| Formula | Space group | System | Theory | Remark | Volume per atom [Å3/atom] | experiment |
|---|---|---|---|---|---|---|
| TiCo6Ge3Si3 | P3m1, trigonal | - | MACE-MPA-0 (machine-learned potential) | - | 12.5 | - |
| AlP | P63/mmc, hexagonal | - | rev-vdW-DF2 | - | 25.1 | - |
| InGa2Al2N5 | Cm, monoclinic | - | PBE | - | 12.0 | - |
| ordered Sn0.25Si0.75 | C2/m, monoclinic | - | PBEsol | - | 23.1 | - |
| double perovskite Sr2MgWO6 | I4/m, tetragonal | uniaxial strain ∥ [001]: -0.5% | LDA | - | 11.9 | - |
| Ge3Si | P-3m1 | -0.8% uniaxial strain along [0001] | PET-OMAD-S (machine-learned potential) | - | 21.9 | - |
| NaNbO2 | P3m1, trigonal | - | SevenNet-0 (machine-learned potential) | - | 12.7 | NaNbO2 (P63/mmc): volume = 11.01 Å³/atom (diffraction) |
| 4H-Si | P63/mmc | - | LDA | - | 19.7 | Si (Fd-3m): volume = 20.02 Å³/atom (298 K, diffraction) |
| Au2PbPSb | Amm2, orthorhombic | - | PBEsol | - | 25.4 | - |
| ordered Si0.5Ge0.25Sn0.25 | P3m1, trigonal | uniaxial strain ∥ [1-100]: -2.25% | WC | - | 24.1 | - |
| Re3Mn3In2C2 | P-4m2, tetragonal | - | r2SCAN | not the ground state; doubtful | 13.9 | - |
| alpha-Ti | P63/mmc, hexagonal | - | PBEsol | - | 16.7 | volume = 17.64 Å³/atom (diffraction) |
| TaSbO5 | I4mm, tetragonal | - | PBE | - | 19.1 | - |
| Al4Ga3As7 | R3m, rhombohedral | - | PBE | - | 23.6 | - |
| Mg3CdZn2O6 | Cm, monoclinic | uniaxial strain ∥ [010]: +1.5% | PBEsol | - | 12.6 | - |
| Si2CGe | R3m | - | PBE | - | 15.5 | - |
| CaSc2HfO6 | R32, rhombohedral | - | SevenNet-l3i5 (machine-learned potential) | - | 12.5 | - |
| SC16 AlAs | - | - | PBE | - | 21.7 | AlAs (F-43m): volume = 22.67 Å³/atom (diffraction) |
| GaAl2P2N | P3m1, trigonal | - | PBEsol | - | 16.7 | - |
| BiTeCl | P63mc, hexagonal | ε_biax = +3% in the (0001) plane | PET-OMat-S+D3(BJ) (machine-learned potential) | - | 33.4 | - |
| In4PAs2Sb | I-42m, tetragonal | - | PBE | - | 30.2 | - |
| RuNb2CN2 | C2/m, monoclinic | pressurized to 8 GPa | PBE | - | 11.0 | - |
| CrTi4NbN6 | P-3m1, trigonal | uniaxial strain ∥ [0001]: +0.5% | PBEsol | - | 9.4 | - |
| Ba2PbSnO6 | Fm-3m, cubic | pressurized to 6 GPa | rVV10 | - | 14.9 | - |
| Ti3O5 | C2/m, monoclinic | - | r2SCAN | - | 10.9 | volume = 10.93 Å³/atom (diffraction) |
| BaSrHfTiO6 | Pmmm, orthorhombic | - | PBE | - | 13.6 | - |
| PdCu5 | C2/m, monoclinic | - | PBE | - | 12.7 | - |
| Bi5SbSe2Te7 | P3m1, trigonal | - | GFN1-xTB (tight binding) | - | 29.0 | - |
| IrCoCuAl | F-43m, cubic | - | PBE | - | 12.7 | - |
| Zn3SSe2 | Cmc21, orthorhombic | ε_biax = -4.5% in the (100) plane | Stillinger-Weber (force field) | - | 20.9 | - |
| Ge5Si | Imm2 | - | PBEsol | - | 22.4 | - |
| L12 MgAg3 | Pm-3m, cubic | ε_biax = +1% in the (001) plane | TPSS | - | 17.6 | unstrained MgAg3 (Pm-3m): volume = 17.34 Å³/atom (diffraction) |